DFT results

## ordered InP0.25As0.25Sb0.5 in P3m1
PBEsol results
density ρ: 5.485 g cm⁻³
average nearest-neighbor distance: 2.671 Å
unit-cell parameter a: 4.414 Å
c-axis lattice parameter: 14.51 Å
avg. NN distance at the In site (4 neighbors): 2.712 Å

## ordered W0.5Mo0.5O3 in P4mm, under biaxial strain of -1.6% in the (001) plane
PET-OMat-S (machine-learned potential) results
remark: without LO-TO splitting
top zone-centre optical mode: 1019 cm^-1

## Gd2NClI2 in P-4m2
HSE06 results
magnetic moment per atom: 2.33 μB per atom

## cubic diarsenic trioxide
PET-OMAD-S+D3(BJ) (machine-learned potential) results
volume: 15.1 A^3/atom
experimental value: volume 16.98 Å³/atom (diffraction)

## Ti6AlSiC4 in P-6m2, under biaxial strain of +1% in the (0001) plane
PBEsol results
volume: 12.3 A^3/atom

## GeSi2 in P-3m1, +2.4% uniaxial strain parallel to [1-100]
PBEsol results
electron effective mass m*: 0.28 m0

## Hf2GeSiO8 in I-4, +2.4% biaxial strain in the (110) plane
PBE results
remark: doubtful
hole conductivity effective mass (directional harmonic mean): 1.494 m0

## CuAlSiSe4 in I-4, under biaxial strain of -1.5% in the (001) plane
PBE results
lowest zone-centre optic mode frequency (negative when imaginary): 73.95 cm^-1

## TaWMo in Fmm2, +3% uniaxial strain parallel to [100]
EAM (force field) results
elastic strain energy: 11.47 meV atom⁻¹
tension-positive uniaxial stress: 7.235 GPa

## KAgBr2 in P-3m1, +1.5% biaxial strain in the (0001) plane
PBEsol results
lattice strain Δd/d0 of the (0001) planes: -1.226 %

## Li4NiHg2Sn in R3m, -0.8% uniaxial strain parallel to [0001]
WC results
electronic density of states near the Fermi level (within about 0.2 eV): 0.335 states/eV per atom

## BaPbSn2O6 in P4/mmm, on the lattice of BaPbTi2O6
MS2 results
hole conductivity effective mass (directional harmonic mean): 0.914 m0

## Hf2ZrTiS2Se6 in Cm, -0.75% biaxial strain in the (100) plane
r2SCAN+D3(BJ) results
maximum first-shell Hf–neighbour separation r_max: 2.654 Å
lattice strain Δd/d0 of the (100) planes: 0.344 %

## Pt3NiGe2Si2 in Pm, under biaxial strain of +2.4% in the (001) plane
PBEsol results
electronic density of states near the Fermi level (within about 0.2 eV): 0.274 states/eV per atom

## NiAgSn8 in C222
SevenNet-l3i5 (machine-learned potential) results
volume: 25.1 A^3/atom

## theta-TaN in P-6m2
PBE results
volume: 10.9 A^3/atom
experimental value: volume 10.78 Å³/atom (diffraction)

## zincblende Sn0.5Ge0.5
PBEsol results
polycrystalline shear modulus in the Voigt-Reuss-Hill approximation: 30.22 GPa
modulus of elasticity (Hill average): 76.07 GPa
stiffness matrix element C11: 81.38 GPa
stiffness matrix element C12: 38.01 GPa
stiffness matrix element C44: 37.75 GPa
Poisson's ratio νH in the Hill approximation: 0.258

## KLiH2S2 in P-4m2, at 4 GPa
r2SCAN results
calculated smallest direct gap: 3.482 eV

## GdCo9Si4 in I4/mcm
PBE+U results
formation enthalpy: -0.48 eV per atom

## Fe4Co3Pt in P4/mmm, lattice fixed to that of Fe4Co3Ni
PBE results
average nearest-neighbor distance: 2.436 Å
avg. NN distance at the Pt site (8 neighbors): 2.516 Å

## Hf3NbO8 in Amm2
r2SCAN results
formation enthalpy: -3.54 eV per atom

## ZnNi3O4 in R-3m
PET-OMat-S (machine-learned potential) results
bulk modulus K: 192 GPa

## PbSi4C3Ge2 in R3m, at 6 GPa
GFN1-xTB (tight binding) results
volume: 15.3 A^3/atom

## TiSi3C4 in P-4m2, +1.2% uniaxial strain parallel to [001]
optB86b-vdW results
calculated band-gap energy: 1.04 eV